First-principles data

[revM06] PbCd4Se5 (Imm2): calculated band gap = 3.25 eV
[HSE06 hybrid DFT] Cu4PdSr (P-6m2): density of states within about 0.2 eV of the Fermi level = 0.270 states/eV per atom, shear modulus (Hill average) = 33.58 GPa, Young's modulus (Hill average) = 88.60 GPa, elastic constant C11 = 115.1 GPa, elastic constant C12 = 57.92 GPa, elastic constant C13 = 60.22 GPa
[PET-MAD-S 1.6 (machine-learned potential)] HfTa2Nb3C6 (P4/mmm): elastic constant C44 = 108.2 GPa, Poisson's ratio (Hill average) = 0.240, longitudinal speed of sound in a polycrystal = 6.479 km/s, transverse speed of sound in a polycrystal = 3.791 km/s, elastic Debye temperature = 556.3 K
[PET-OMAD-S (machine-learned potential)] YAgSi (P63mc) (remark: without LO-TO splitting): highest zone-center phonon = 300 cm⁻¹
[DFT-LDA] ZnNiPtTi (I-4m2), -0.75% strain applied along the [100] axis: volume = 13.0 Å³ per atom
[DFT (PBEsol)] InCu2 (Cmcm), under biaxial strain of +1% in the (001) plane: volume = 14.9 Å³ per atom
[r2SCAN meta-GGA] NiInO2 (C2/m) (remark: doubtful: two programs disagree under PBEsol): largest spin moment on one atom = 1.038 μB
[DFT (PBEsol)] TaPd (P4/nmm), +1.5% biaxial strain in the (001) plane: density of states within about 0.2 eV of the Fermi level = 0.563 states/eV per atom, mean Fermi velocity = 4.353 10⁵ m/s, energy relative to the unstrained cell = 7.308 meV/atom, mean in-plane stress, positive in tension = 4.731 GPa
[r2SCAN meta-GGA] SrGeTa2O8 (C2/m): formation energy = -2.73 eV per atom
[evGW@r2SCAN] Ca4SbCl5 (Immm): calculated band gap = 3.54 eV
[MACE-MPA-0 (machine-learned potential)] InTi2Hf3 (Cmmm): formation energy = -0.06 eV per atom
[DFT (PBEsol)] ZnO2 (Pa-3): calculated band gap = 2.15 eV; vs observed: ZnO2 (Pa-3): band gap 4.6 eV (nanostructure, optical absorption)